DFT results

DFT (LDA) gives MnCoPt4Al2 (R-3m) (P = 5 GPa) a density of states within about 0.2 eV of the Fermi level of 0.964 states/eV per atom, a spin polarisation near the Fermi level of -55.55 % and a largest spin moment on one atom of 3.499 μB.
DFT-PBEsol gives Mn6IrPd (P-6m2) (uniaxial [0001] strain of +1.6%, laterally clamped) a density of states within about 0.2 eV of the Fermi level of 0.794 states/eV per atom.
LAK predicts that YHfNbAl (Pmm2) has a density of states within about 0.2 eV of the Fermi level of 1.061 states/eV per atom and a mean Fermi velocity of 2.765 10⁵ m/s.
PW91 predicts that C1b MnPtSn (P = 3 GPa) has a density of states within about 0.2 eV of the Fermi level of 0.594 states/eV per atom, a mean Fermi velocity of 5.104 10⁵ m/s, a spin polarisation near the Fermi level of -17.00 % and a largest spin moment on one atom of 3.549 μB. Measurements on MnPtSn (cubic half-Heusler, F-43m) at ambient pressure find an ordered moment of 3.52 μB (for Mn, 2 K, powder neutron diffraction).
DFT (LDA) gives SbNbC2 (P63mc) (in the SbVC2 lattice) a density of states within about 0.2 eV of the Fermi level of 0.417 states/eV per atom.
DFT-PBE gives NbN (P63mc) a density of states within about 0.2 eV of the Fermi level of 0.292 states/eV per atom and a mean Fermi velocity of 3.271 10⁵ m/s.
DFT-PBEsol gives copper monoxide (P42/mmc) (-1% axial strain in the [110] direction) a density of states within about 0.2 eV of the Fermi level of 0.560 states/eV per atom and a mean Fermi velocity of 2.962 10⁵ m/s.
DFT-r2SCAN gives TaWMo2P4 (Pmm2) a density of states within about 0.2 eV of the Fermi level of 0.374 states/eV per atom.
DFT-r2SCAN predicts that neodymium copper oxide (I4/mmm) (biaxially strained by -1.5% in the (001) plane) has a density of states within about 0.2 eV of the Fermi level of 1.256 states/eV per atom, a spin polarisation near the Fermi level of 93.82 %, a largest spin moment on one atom of 2.819 μB, an energy relative to the unstrained cell of 7.634 meV/atom and a mean in-plane stress, positive in tension of -6.311 GPa. Experimentally, Nd2CuO4 (I4/mmm) has an ordered moment of 1.3 μB (for Nd, roughly, at 0.4 K, by neutron scattering, on a single crystal).
PBE+D3 gives AgZnAs (F-43m) a density of states within about 0.2 eV of the Fermi level of 0.126 states/eV per atom.
DFT-r2SCAN gives TaCd3 (Pm-3m) (biaxially strained by -1% in the (001) plane) a density of states within about 0.2 eV of the Fermi level of 0.349 states/eV per atom, a mean Fermi velocity of 5.568 10⁵ m/s, an energy relative to the unstrained cell of 2.235 meV/atom and a mean in-plane stress, positive in tension of -1.733 GPa.
DFT-PBE predicts that Hf2TiC2N (P3m1) (in the Hf2ZrC2N lattice) has a density of states within about 0.2 eV of the Fermi level of 0.235 states/eV per atom, a Drude plasma energy (mean over directions) of 4.500 eV, a Drude plasma energy (in the basal plane) of 4.890 eV, a Drude plasma energy (along c) of 3.596 eV, a resistivity times mean free path, ρλ (mean over directions) of 15.78 10⁻¹⁶ Ω m² and a resistivity times mean free path, ρλ (in the basal plane) of 13.37 10⁻¹⁶ Ω m².